According to MEAM (force field), Pt has a V/N of 15 Å³ per atom. As measured, Pt (Fm-3m) has a volume of 15.08 Å³/atom (diffraction). At the PBEsol level, Cd incorporated on the Ca sublattice in tetragonal CaGe3Rh (space group I4mm, no. 107) (1 out of 5) shows an energy of substitution of 2.9 eV. According to r2SCAN+rVV10, As incorporated on the Se sublattice (site 2 of 3) in monoclinic Mo3S5Se3Ti (space group Cm, no. 8) (1 out of 6) has an energy of substitution of 1.6 eV. According to LDA, a (110)-oriented monoclinic Fe2Ir surface (space group C2/m, no. 12) (7.9 Å thick) (remark: doubtful: it includes the strain energy of another functional's geometry) has a surface energy γ of 3.8 J/m2. According to r²SCAN, the (100) surface of Au3Ag2In (space group Pmmn) (4.8 Å film) has a theoretical bandgap of 0.0 eV. At the r²SCAN level, a neutral P-on-Sb antisite (next to 3 Al and 1 In) in monoclinic Al5In2P4Sb3 (space group Cm, no. 8) (supercell size: 70 atoms, reference: pure elements) shows a ΔEf of -0.8 eV. According to r2SCAN-L, a neutral Cu vacancy (site 1 of 2) in Cu3AlTe4 (space group I-42m) (32-atom cell, from the pure elements) (remark: doubtful: it includes the strain energy of another functional's geometry) has a ΔEf of 0.8 eV. According to r2SCAN+D3(BJ)-ATM, rhombohedral Bi2Cs2HgRb2 (space group R-3m, no. 166) has a theoretical widest gap in the density of states around EF of 0.717 eV and a theoretical electronic gap between occupied and empty levels of 0.717 eV. According to PET-OMat-S (machine-learned potential), tetragonal Co2InNb2 (space group P4/mbm, no. 127) has an enthalpy of formation of -0.1 eV atom⁻¹. According to SevenNet-0 (machine-learned potential), a (100)-oriented orthorhombic Ca2CuO3 surface (space group Immm, no. 71) (9.7 Å thick) has a surface energy γ of 1.2 J/m2. At the rVV10 level, a sheet of orthorhombic BrCrSe (space group Pmmn, no. 59) (layer count 1) shows a largest single-site spin moment (m_max) of 2.960 μ_B, a magnetocrystalline anisotropy per atom (positive favours an easy axis over an easy plane) of -0.032 meV atom⁻¹, a magnetocrystalline anisotropy energy per unit film area (positive for an easy axis) of -0.169 mJ/m² and an orbital magnetic moment of the most magnetic element of 0.001 μ_B. According to MACE-MPA-0 (machine-learned potential), Fe2MnGeN (space group I4/mcm) (remark: not the ground state) has a lowest optical phonon frequency at Γ (imaginary shown as negative) of 66.69 1/cm. According to r²SCAN, Nb incorporated on the Ti sublattice (site 4 of 4) in Magnéli phase O7Ti4 (1 out of 16) has an energy of substitution of 1.9 eV. At the r2SCAN+D3(BJ)-ATM level, a (101)-oriented tetragonal Cu2F8Zr surface (space group I422, no. 97) (9.4 Å thick) shows a surface energy γ of 0.6 J/m2. According to PBEsol, Sc5Zn4Al (space group P4/mmm) has an electronic DOS in a window of about ±0.2 eV centered on the Fermi energy of 0.838 states/eV per atom, a G_VRH of 48.24 GPa, an E_VRH of 121.3 GPa, a C11 of 117.4 GPa, a C12 of 64.48 GPa and a C13 of 69.24 GPa. According to HLE17, Pd incorporated on the Ni sublattice in wolframite NiO4W (dopant: Pd, 25%) (remark: not the ground state) has a net spin magnetization integrated over the cell of 4 μ_B and a largest single-site spin moment (m_max) of 1.626 μ_B. At the BEEF-vdW level, a (010)-oriented monoclinic Sn2SrZn surface (space group P21/m, no. 11) (9.0 Å thick) shows a WF of 3.9 eV. At the HSE06 level, trigonal CuF6MgNa (space group P312, no. 149) shows a largest single-site spin moment (m_max) of 1.304 μ_B. At the r²SCAN level, the (010) surface of Y6AsSe5 (space group C2/m) (12.1 Å film) shows a WF of 2.6 eV. According to HSE06, a neutral P-site vacancy (site 1 of 3) in trigonal Ga4P3Sb (space group P3m1, no. 156) (supercell size: 32 atoms, reference: pure elements) (remark: doubtful: it includes the strain energy of another functional's geometry) has a ΔEf of 2.8 eV. According to GW (G₀W₀@r2SCAN), a neutral S-on-Te antisite (site 1 of 2) in rhombohedral SSeTe2Zn4 (space group R3m, no. 160) (32-atom host supercell) has a theoretical widest gap in the density of states around EF of 1.464 eV and a theoretical electronic gap between occupied and empty levels of 1.464 eV. According to WC, tetragonal Ga2TiZr2 (space group P4/mbm, no. 127) has a magnetic moment per atom of 0.3 μ_B/atom. At the PBEsol level, triclinic As2Ba2MnNNi (space group P1, no. 1) (remark: doubtful: the cell and its end members may not have kept one structure) shows an enthalpy of mixing ΔH_mix from the C2/m end members Ba2Ni2As2N and Ba2Mn2As2N of -53.15 meV atom⁻¹. At the PBEsol level, Rh incorporated on the Zr sublattice in Ruddlesden-Popper Ba2O4Zr (space group I4/mmm, no. 139) (1 out of 5) shows a cell parameter a of 4.130 Å, a lattice parameter c of 13.29 Å, a mean distance between the dopant and its 6 nearest neighbours of 2.011 Å and a relative variation of the volume per atom of -2.257 %.